Simulation summary

[r²SCAN] Co8 Mn4 Nb1 Sb8 Ta3 in R3m, no. 160: volume per atom = 17.1 Å3/atom
[r²SCAN] Er2 S3 in Pnma, no. 62: volume per atom = 20.9 Å3/atom [experimental value: Er2 S3 (P21/m): volume 22.95 Å³/atom (diffraction)]
[r²SCAN] K1 Li1 O5 Th2 in I4/mcm, no. 140: volume per atom = 14.6 Å3/atom
[r2SCAN+rVV10] SrCd2As2 in P-3m1: volume per atom = 25.4 Å3/atom
[GGA-PBEsol] Rb3LaIrO6 in R-3c: volume per atom = 18.3 Å3/atom
[r2SCAN+rVV10] cubic antiperovskite Sr₃BiN: volume per atom = 28.1 Å3/atom
[r2SCAN+U+rVV10] KNaWMo2O10 in P212121: volume per atom = 13.9 Å3/atom
[r2SCAN+rVV10] Cs1 S2 Sc1 in R-3m, no. 166: volume per atom = 25.5 Å3/atom
[HSE] La1 O3 Y1 in Cm, no. 8: volume per atom = 15.3 Å3/atom
[r²SCAN] Nb3 Pd1 in Pm-3n, no. 223: volume per atom = 17.3 Å3/atom
[r2SCAN+D4] Al1 Cl1 Te3 Ti1 in Pm, no. 6: volume per atom = 30.6 Å3/atom
[r2SCAN+rVV10] Ag2 As1 Cs1 S3 Se1 in P1, no. 1: volume per atom = 25.9 Å3/atom
[r²SCAN] Pt2Hf8N7 in R3m: volume per atom = 12.8 Å3/atom
[r2SCAN+rVV10] Ca1 F10 Sr1 Y2 in I4/mmm, no. 139: volume per atom = 13.3 Å3/atom
[r²SCAN] Ge1 N1 Na1 in P6₃mc, no. 186: volume per atom = 14.2 Å3/atom
[r2SCANh] CuCdAlS3 in Cm: volume per atom = 20.4 Å3/atom
[r2SCAN+rVV10] Cu2 S1 in P2₁, no. 4: volume per atom = 14.4 Å3/atom [experimental value: Cu2 S1 (P43212): volume 15.02 Å³/atom (diffraction)]
[HSEsol] Cs2Li2SeS in Pmma: volume per atom = 26.5 Å3/atom
[r²SCAN] Al1 B14 C6 Mg1 N8 Na1 in P3, no. 143: volume per atom = 9.4 Å3/atom
[r²SCAN] N8 O2 Ti9 in C2/m, no. 12: volume per atom = 9.8 Å3/atom
[SCAN] Al2 Ru3 Zr1 in P-3m1, no. 164: volume per atom = 14.5 Å3/atom
[r2SCAN+U+rVV10] H1 O5 Ti1 V1 in P2₁/c, no. 14: volume per atom = 11.5 Å3/atom
[r²SCAN] Ga1 Ge3 Sb3 Te1 Ti4 in Pm, no. 6: volume per atom = 19.1 Å3/atom
[r²SCAN] Ge1 Mn1 Pa1 in Pnma, no. 62: volume per atom = 19.0 Å3/atom
[r²SCAN] Y4BiSb3 in R-3m: volume per atom = 30.4 Å3/atom
[r2SCAN+rVV10] As2 Cd1 O6 in P-31m, no. 162: volume per atom = 10.9 Å3/atom [experimental value: volume 10.91 Å³/atom (293 K, diffraction)]
[r²SCAN] CeZr3C2N2 in P21/m: volume per atom = 13.5 Å3/atom
[r²SCAN] Cl2 Ga4 Mg2 O2 S5 in P-3m1, no. 164: volume per atom = 19.3 Å3/atom
[r2SCAN+rVV10] C16 Ca4 Hg2 K1 Tl1 in P-3m1, no. 164: volume per atom = 15.5 Å3/atom
[r²SCAN] LaCoBe in P4/nmm: volume per atom = 17.9 Å3/atom
[r²SCAN] As2 O8 Ra3 in P-3, no. 147: volume per atom = 22.5 Å3/atom
[r²SCAN] B5 Ba10 Cu1 N12 in P4₂/mnm, no. 136: volume per atom = 19.9 Å3/atom